Simulation summary

Task: estimate the r²SCAN result for MgCrB4 (Pbam).
Answer: 3d-projected electron count per Cr site in the occupied bands 5.0, occupied Cr 3d band centre relative to the VBM -2.89 eV, 2p-projected electron count per B site in the occupied bands 2.7 and occupied B 2p band centre relative to the VBM -4.50 eV

Task: estimate the r2SCAN+rVV10 result for C14H12CoN2O10 (P-1).
Answer: volume per atom 9 Å³ per atom
Experiment gives it a volume of 9.77 Å³/atom (293 K, diffraction).

Task: estimate the r²SCAN result for FeAuSb4 (P21/c).
Answer: volume per atom 23 Å³ per atom

Task: estimate the r2SCAN + SOC result for Ca2SiS4 (calcium thiosilicate) (Fddd).
Answer: VB spin splitting 0.00 meV, valence-band spin-splitting constant 0.00 eV Å, energy separation of the spin-split conduction bands 0.00 meV and SOC-induced spin-splitting parameter α (conduction band) 0.00 eV Å

Q: What does HSE06 give for monoclinic MnSb2S4 (C2/m)?
A: The theoretical VBM–CBM gap is 1.8 eV.
Experimentally, MnSb2S4 (phase not stated) has a band gap of 1.0 eV (600 to 750 K, thermal gap, electrical conductivity).

Task: estimate the r2SCAN+rVV10 result for NaInGeS3 (P21/m).
Answer: enthalpy of formation -0.8 eV/atom

Task: estimate the r2SCAN+U+rVV10 shifted to the HSE06 gap result for CsRb2FeCl5 (I4/mcm).
Answer: refractive index n (λ → ∞) 1.65, high-frequency dielectric constant ε∞ 2.72, refractive index at a wavelength of 589 nm 1.67, static electronic birefringence 0.005, birefringence value (Δn) at λ = 589 nm 0.005 and Abbe no. 42

Task: estimate the r²SCAN result for Ca4IrPt (C2/c).
Answer: mean Bader basin volume V_Bader of Ca 17.2 Å³, mean Bader basin volume V_Bader of Ir 39.5 Å³ and mean Bader basin volume V_Bader of Pt 51.9 Å³

Task: estimate the r2SCAN + SOC result for Cs5SbO (Immm).
Answer: VB spin splitting 0.00 meV, valence-band spin-splitting constant 0.00 eV Å, energy separation of the spin-split conduction bands 0.00 meV and SOC-induced spin-splitting parameter α (conduction band) 0.00 eV Å

Q: What does r2SCAN+rVV10 give for K5SrTaP4 (Cc)?
A: The mean Bader basin volume V_Bader of K is 23.1 Å³, the mean Bader basin volume V_Bader of Sr is 21.6 Å³, the mean Bader basin volume V_Bader of Ta is 16.5 Å³ and the mean Bader basin volume V_Bader of P is 43.5 Å³.

Q: What does r²SCAN give for Ca3MgAl3Ge2 (P-62m)?
A: The Vzz at the Ge nucleus is -11.1 ×10²¹ V/m², the EFG asymmetry parameter η at the Ge site is 0.00, the magnitude of the Ge quadrupole coupling constant is 52.5 MHz and the frequency of the uppermost Ge NQR line is 8.74 MHz.

Task: estimate the r²SCAN result for Ba2CaF8 (C2/m).
Answer: F–F nearest-neighbor distance 2.20 Å, dNN(Ca–F) 2.27 Å and dNN(Ba–F) 2.63 Å

Q: What does r²SCAN give for LaFeAl9 (P63/mmc)?
A: The theoretical VBM–CBM gap is 0.0 eV.

Task: estimate the r2SCAN+rVV10 result for SrSnGe2S6 (C2/c).
Answer: energy above the convex hull 94 meV/atom, cohesive energy 3.98 eV/atom, theoretical density 3.60 g/cc and ΔEf with SOC -0.773 eV/atom

Task: estimate the r²SCAN result for Mg2ZnIn8 (P4/mmm).
Answer: 3d-projected electron count per Zn site in the occupied bands 10, centre of gravity of the occupied Zn 3d states with respect to the Fermi energy -7.78 eV, 5s-projected electron count per In site in the occupied bands 1.3, centre of gravity of the occupied In 5s states with respect to the Fermi energy -5.02 eV, 5p-projected electron count per In site in the occupied bands 2.1 and centre of gravity of the occupied In 5p states with respect to the Fermi energy -3.43 eV

Task: estimate the GW (G0W0@HSE06) result for DyMoB4 (Pbam) (remark: 4f levels left out).
Answer: theoretical VBM–CBM gap 0.5 eV